Simulation summary

* orthorhombic PtSnTe (platinum tin telluride) in Pca2_1, #29: r2SCAN+rVV10 heat of formation -0.58 eV/atom
* hexagonal Ra7Ba25O32 (radium barium oxide) in P-6m2, #187: r2SCAN magnetic moment 0.00 μB/atom
* orthorhombic SrCuScS3 (strontium copper scandium sulfide) in Cmcm, #63, (130) slab: r2SCAN surface energy 0.53 J/m^2
* monoclinic intermetallic Y2CuAu3 in Cm, #8: r2SCAN heat of formation -0.74 eV/atom
* ZnSc3GaAl2O10 in C2/c: r2SCAN heat of formation -3.16 eV/atom
* rhombohedral ZnNiO3 (zinc nickel oxide) in R-3, #148, (0001) slab: HSE06, as a correction to r2SCAN+rVV10 HSE06 depth of the valence band maximum below the vacuum level 7.66 eV, hybrid-functional (HSE06) electron affinity at the most stable facet 5.07 eV
* Zr2TaC3 in P-3m1: r2SCAN heat of formation -0.93 eV/atom
* rhombohedral CaMgSeTe in R3m, #160: r2SCAN+rVV10 shear modulus 32 GPa, Young's modulus (Y) 80 GPa
* trigonal NO2Zr6 in P-31m, #162: r2SCAN shear modulus 84 GPa, Young's modulus (Y) 217 GPa
* orthorhombic YCuS2 (yttrium copper sulfide) in Pnma, #62: the study of doping limits (r2SCAN, against HSE06's band edges) p-type pinning energy relative to the VBM 0.49 eV, upper limit of the Fermi level under n-type doping, measured down from the CBM 1.24 eV
* tetragonal CaMgHf2O6 (calcium magnesium hafnium oxide) in P4_2/nmc, #137, (110) slab: r2SCAN surface energy 1.57 J/m^2
* monoclinic CuLiO6P2 in C2/c, #15: r2SCAN magnetic moment 0.00 μB/atom
* monoclinic As2GaNaSr4Te3 in P2/m, #10: r2SCAN+rVV10 cell volume per atom 31.9 Å^3/atom
* orthorhombic Co3O8V2: r2SCAN+U shear modulus 60 GPa, Young's modulus (Y) 156 GPa
* monoclinic V2O (vanadium oxide) in P2_1/c, #14, no spin: r2SCAN heat of formation -1.39 eV/atom [experiment: V2O (monoclinic): formation enthalpy -458 kJ/mol, or -1.58 eV/atom (298 K)]
* Na14Cd3Sb4O20 in P-1: r2SCAN cell volume per atom 12.3 Å^3/atom
* monoclinic TiTe3 (titanium telluride) in P2_1/m, #11, (10-1) slab: vdW-DF-cx work function 4.79 eV
* Ag4Au9Ga2 in P31m, slab: large: r2SCAN (remark: −0.63 eV on another face) ΔE_COOH* (r2SCAN) -0.31 eV
* rhombohedral C9F2KSc4Zr6 in R-3m, #166: r2SCAN+rVV10 shear modulus 90 GPa, Young's modulus (Y) 227 GPa
* rhombohedral C2F2Hf2Zr in R-3m, #166: r2SCAN heat of formation -2.04 eV/atom
* rhombohedral Ga2GeSe2Si in R3m, #160: HSE06 calculated electronic band gap 1.32 eV
* cubic intermetallic Os2WAl in Fm-3m, #225, no spin: r2SCAN+rVV10 D_calc 17.21 g/cm³, cohesive energy 7.50 eV/atom, N(EF) 0.659 per eV per atom
* MgBe3Te4 in P63mc: a search for surface states (r2SCAN+rVV10) (remark: may differ on a face or cut of like energy) calculated total extent of surface states into the band gap 0.26 eV, calculated extent of occupied surface states into the band gap 0.00 eV, calculated energy depth to which empty surface states extend into the bandgap 0.26 eV
* triclinic PbGd15O24 (lead gadolinium oxide) in P1, #1: r2SCAN (remark: the magnetic order is undecided) magnetic moment 0.53 μB/atom
* CdNiHf2O7 in Cmcm, (101) surface: r2SCAN (remark: a learned potential puts a cut that couldn't be used 0.13 J/m² lower) ionization potential (semilocal DFT) 7.16 eV, electron affinity (semilocal DFT) 6.21 eV
* Li2ThI6 in P-31m: r2SCAN+rVV10 D_calc 5.08 g/cm³, ΔE vs. competing phases 38 meV per atom, cohesive energy 3.39 eV/atom
* Cs3KIrSi22 in P42/mmc: r2SCAN cell volume per atom 21.0 Å^3/atom
* zinc-blende InAs in F-43m: r2SCAN electronic dielectric permittivity εel (r2SCAN meta-GGA) 13.79 [experiment: electronic permittivity 12.25]
* orthorhombic ZrSn2O6 (zirconium tin oxide) in Pbcn, #60: r2SCAN compression modulus 189 GPa
* CdZn3O4 in I-42m: DD-r2SCANH with spin-orbit coupling smallest vertical gap relative to the band gap Eg, both from DD-r2SCANH 0.00 eV
* monoclinic RuOsTe4 (ruthenium osmium telluride) in P2_1/c, #14, (10-1) slab: r2SCAN+rVV10 work function 4.78 eV
* rhombohedral Ga3Ge3HNa4O13 in R3c, #161: derived from HSE06, and from the study of self-trapping (r2SCAN, with the carrier's self-interaction removed), with any spin-orbit correction calculated energy gap, corrected for any spin-orbit coupling, minus the depth of the self-trapped hole (STH) state measured from the VBM 1.81 eV